Computed values

crystal  space group  method  ΔH$_f$ [eV atom⁻¹]  measured
Th3P4-type U$_3$Sb$_4$  -  r2SCAN+rVV10  -0.6  formation enthalpy -450 kJ/mol, or -0.67 eV/atom (298.15 K, direct reaction calorimetry)
NdFeO3  Pnma  r2SCAN meta-GGA  -2.8  formation enthalpy -1360 kJ/mol (compiled experimental thermochemistry)